Simulation summary

| formula | symmetry | system | measured | theory | remark | result |
|---|---|---|---|---|---|---|
| trigonal Al<sub>6</sub>N<sub>5</sub>P | P31m, trigonal | ε<sub>biax</sub> = +1.2% in the (0001) plane | - | GGA-PBEsol | - | energy relative to the unstrained cell 3.786 meV/atom; mean in-plane stress, positive in tension 4.330 GPa |
| orthorhombic intermetallic VRh | Pmma, orthorhombic | cell parameters taken from CrRh | - | r²SCAN | - | density of states within about 0.2 eV of the Fermi level 1.199 states/eV per atom; mean Fermi velocity 3.144 10⁵ m/s |
| BiLi2Rb | No. 166 | - | - | GGA-PBEsol | doubtful | lattice constant c 18.15 Å |
| hexagonal vanadium gallium carbide V<sub>2</sub>GaC | P6<sub>3</sub>/mmc, hexagonal | +3.6% strain applied along the [11-20] axis | - | HISS | without LO-TO splitting | highest zone-center phonon 721 cm-1 |
| chalcopyrite silver indium telluride | - | - | volume = 33.02 Å³/atom (diffraction) | revTPSS | - | volume 33.8 Å³/atom |
| rhombohedral Ge<sub>9</sub>C<sub>5</sub> | R3m, rhombohedral | - | - | HSE | - | calculated band gap 0.00 eV |
| orthorhombic intermetallic W<sub>3</sub>V | Cmmm, orthorhombic | - | - | r2SCAN+rVV10 | - | density of states within about 0.2 eV of the Fermi level 0.459 states/eV per atom; mean Fermi velocity 6.152 10⁵ m/s |
| triclinic MoN<sub>2</sub>F<sub>4</sub> | P-1, triclinic | uniaxial [100] strain of +1.6%, laterally clamped | - | r2SCAN+rVV10 | doubtful: a control may not isolate what it is meant to, or may not be quite as described | lowest optical phonon at the zone centre (negative if imaginary) 23.58 cm⁻¹ |